{"compound": "NaAgCl2", "space_group": "P-3m1", "method": "GLLB-SC", "CBM effective mass [m_e]": 0.47}
{"compound": "WMoO6", "system": "sheet, +2% biaxial strain in its plane", "method": "PBEsol", "CBM effective mass [m_e]": 0.63}
{"compound": "rock-salt LiCl", "space_group": "Fm-3m", "system": "+2% biaxial strain in the (001) plane, other dimensions held", "method": "r2SCAN", "CBM effective mass [m_e]": 0.47}
{"compound": "PbMgS2", "space_group": "R3m", "system": "pressure: 3 GPa", "method": "LDA", "CBM effective mass [m_e]": 0.48}
{"compound": "anatase TiO2", "space_group": "I41/amd", "system": "-0.8% biaxial strain in the (100) plane", "method": "PBE", "CBM effective mass [m_e]": 0.59, "lab value": "unstrained TiO2 (anatase, I41/amd): electron mass = 1 m_e (approximate)"}
{"compound": "Pb3Zr2O7", "space_group": "I4/mmm", "system": "at 6 GPa", "method": "r2SCAN", "CBM effective mass [m_e]": 0.42}
{"compound": "K5CuSb2", "space_group": "R-3m", "system": "biaxially strained by -1.2% in the (0001) plane", "method": "PBEsol", "CBM effective mass [m_e]": 0.19}
{"compound": "MgSn5O6", "space_group": "P4mm", "system": "biaxially strained by +1.5% in the (001) plane", "method": "PBE+D3(BJ)", "CBM effective mass [m_e]": 0.34}
{"compound": "SrPbHf2S6", "space_group": "Amm2", "method": "PBE", "CBM effective mass [m_e]": 0.42}
{"compound": "MnAl2Te4", "space_group": "I-42m", "system": "+3.6% shear deformation between [001] and [100]", "method": "PBE", "CBM effective mass [m_e]": 0.71}
{"compound": "CaMg2Sb2", "space_group": "P-3m1", "method": "GLLB-SC", "CBM effective mass [m_e]": 0.33}
{"compound": "ordered SrHf0.5Ti0.5O3", "space_group": "P4/mmm", "system": "pressure: 12 GPa", "method": "PBEsol", "CBM effective mass [m_e]": 0.56}
{"compound": "YSc2N3", "space_group": "C2/m", "system": "C2/m atomic arrangement with 50% mixed pairs", "method": "r2SCAN", "remark": "doubtful", "CBM effective mass [m_e]": 0.24}
{"compound": "defect chalcopyrite CdGa2Se4", "space_group": "I-4", "system": "(001) biaxial strain, ε∥ = -3%, ε⊥ = 0", "method": "LDA", "CBM effective mass [m_e]": 0.13, "lab value": "unstrained CdGa2Se4 (I-4): electron mass = 0.14 m_e (single crystal, 13 K, analysis of measured exciton spectra)"}
{"compound": "NaLaZr2O6", "space_group": "Cmmm", "method": "r2SCAN", "remark": "doubtful", "CBM effective mass [m_e]": 0.70}
{"compound": "ordered Hf0.5Zr0.5SnO4", "space_group": "I-4", "method": "r2SCAN", "CBM effective mass [m_e]": 0.45}